## Ru2SbAsS2 [P21, No. 4]
HSE06 hybrid DFT results
volumetric mass density: 7.500 g/cm³
average nearest-neighbor distance: 2.356 angstrom
a-axis length: 6.041 angstrom
length of lattice vector b: 6.032 angstrom
c: 6.091 angstrom
lattice parameter β (conventional cell): 112.5 °

## RhPtGe [F-43m, No. 216]
PET-OMat-S (machine-learned potential) results
polycrystalline longitudinal sound velocity: 4.577 km s⁻¹
transverse elastic wave velocity in the polycrystal: 2.285 km s⁻¹
θ_D^el: 301.1 K

## Pd5S2 [P-1, No. 2], neutral vacant Pd site (3-fold site), 28-atom cell
AM05 results
near-Fermi-level density of states (DOS, window half-width ≈ 0.4 eV): 0.626 states/eV per atom

## NbNiAs, thin (100)-oriented layer, about 9 Å thick, with Ge for the outermost As
DFT-LDA results
near-Fermi-level density of states (DOS, window half-width ≈ 0.2 eV): 0.582 states/eV per atom

## Ti2GeO6 [P42/mnm, No. 136]
HSE06 hybrid DFT results
a-axis length: 4.522 angstrom
c: 8.779 angstrom
volumetric mass density: 4.890 g/cm³
average nearest-neighbor distance: 1.900 angstrom
shortest interatomic distance: 1.878 angstrom

## Hf4NbC5 [C2/m, No. 12]
TM results
near-Fermi-level density of states (DOS, window half-width ≈ 0.4 eV): 0.211 states/eV per atom

## ordered CdS0.2Te0.8 [Imm2, No. 44], (1 0 0) surface plane, 6.7 Å film
DFT (PBEsol) results
surface energy: 0.30 J m-2

## BaTeI [Immm, No. 71]
r2SCAN meta-GGA results
volume: 44.8 Å³ per atom

## InGa3P2Sb2 [C2]
r2SCAN meta-GGA results
direction-averaged hole mass m_h (harmonic mean): 0.132 mₑ
Voigt–Reuss–Hill shear modulus: 39.47 GPa
Young's modulus E in the Hill approximation: 98.35 GPa
VRH Poisson's ratio: 0.246
H_V (empirical estimate): 5.960 GPa
polycrystalline longitudinal sound velocity: 4.781 km s⁻¹

## Sn5Ge7 [P3m1], neutral Cu interstitial, 36-atom cell, Sn-rich
WC results
remark: doubtful: it includes the strain energy of another functional's geometry
formation enthalpy: 0.83 eV

## Pb2CdO2I2 [C2/m], sheet, 1 layer
DFT-LDA results
remark: doubtful
direction-averaged hole mass m_h (harmonic mean): 0.468 mₑ

## PdFe3CuNi2 [P1, No. 1]
MACE-MPA-0 (machine-learned potential) results
transverse elastic wave velocity in the polycrystal: 2.640 km s⁻¹
θ_D^el: 381.9 K

## CaPdAl6 [P4/mmm], Cu substituting for Pd, 1 in 4
DFT (PBEsol) results
substitution energy: 1.50 eV

## Zr8N3O2 [C2/m, No. 12], (1 1 0) surface plane, 5.5 Å film
r2SCAN+D3(BJ)-ATM results
vacuum work function: 3.19 eV

## Ba3InS4Cl [I4/mcm, No. 140], neutral O interstitial defect, 36-atom cell
sX-LDA results
calculated largest spacing between adjacent energy levels near the Fermi level: 3.468 eV
calculated ε(lowest unoccupied) − ε(highest occupied): 3.468 eV

## Nb2W2O11 [R-3m], sheet, 2 layers
r2SCAN+rVV10 results
cleavage energy: 0.60 J m-2

## V3Si4Ge2 [C2]
r2SCAN meta-GGA results
formation energy: -0.32 eV/atom

## Ni5O8 [C2/m], neutral O vacancy (site 1 of 3), 26-atom cell
r2SCAN meta-GGA results
remark: not the ground state
mean outward relaxation of the nearest neighbours around the defect: -0.007 angstrom
greatest distance moved by any host atom: 0.062 angstrom

## Ti5Nb2 [C2/c, No. 15], (0 0 1) surface plane, 10.7 Å film
HSE06 hybrid DFT results
remark: doubtful: the cells may differ in a second way, such as a distortion that only some of them made, so their differences needn't come from the stated change
vacuum work function: 3.54 eV

## SnTe3 [P4/mmm, No. 123]
DFT (PBEsol) results
volume: 31.2 Å³ per atom

## WMoIrAg, (001) film, about 10 Å thick (on the ordered crystal's own axes), with Nb for the outermost Mo
HSE06 hybrid DFT results
vacuum work function: 3.48 eV

## WC-type ZrSe [P-6m2], (11-20) surface, 5.3 Å film
DFT-LDA results
near-Fermi-level density of states (DOS, window half-width ≈ 0.2 eV): 0.952 states/eV per atom

## SrCu [Pnma, No. 62], neutral vacant Cu site (site 1 of 2), 32-atom cell
HISS results
near-Fermi-level density of states (DOS, window half-width ≈ 0.4 eV): 0.482 states/eV per atom

## Ti3WSi8 [C222], Ge substituting for Si (next to 9 Si, 4 Ti and 1 W), 1 in 16
DFT (PBEsol) results
near-Fermi-level density of states (DOS, window half-width ≈ 0.4 eV): 0.343 states/eV per atom

## double perovskite La2NiPtO6, (0 1 0) surface plane, 11.3 Å film
DFT (PBEsol) results
calculated E_gap: 0.15 eV

## ordered Sr0.25Ca0.75O [Pm-3m, No. 221], Ag-for-Sr substitution, 1 in 4
HSE06 hybrid DFT results
calculated largest spacing between adjacent energy levels near the Fermi level: 3.535 eV
calculated ε(lowest unoccupied) − ε(highest occupied): 0.000 eV
net spin magnetic moment per cell: 1 μB
largest local magnetic moment (spin contribution): 0.310 μB

## RbBr4 [P1, No. 1], Ba-for-Rb substitution (9-fold site), 1 in 6
DFT (PBEsol) results
substitution energy: -2.09 eV

## aluminium carbide (Al4C3) [C2/m, No. 12]
r2SCAN meta-GGA results
volume: 11.4 Å³ per atom
lab value: Al4C3 (R3m): volume 11.39 Å³/atom (diffraction)

## CaPdAgSi2 [I-4m2, No. 119], (1 0 0) surface plane, 6.3 Å film
HSE06 hybrid DFT results
remark: doubtful
near-Fermi-level density of states (DOS, window half-width ≈ 0.2 eV): 0.439 states/eV per atom

## Pt3Ag2 [I4/mmm, No. 139], (1 0 1) surface plane, 8.3 Å film
HSE06 hybrid DFT results
vacuum work function: 4.84 eV

## PbMn2Cl6 [P-31m, No. 162], (11-20) surface plane, 9.7 Å film
r2SCAN+rVV10 results
remark: doubtful: it includes the strain energy of another functional's geometry
surface energy: 0.36 J m-2

## MgYSc2Zn4 [R-3m, No. 166], (10-10) surface plane, 4.1 Å film
r2SCAN meta-GGA results
vacuum work function: 3.41 eV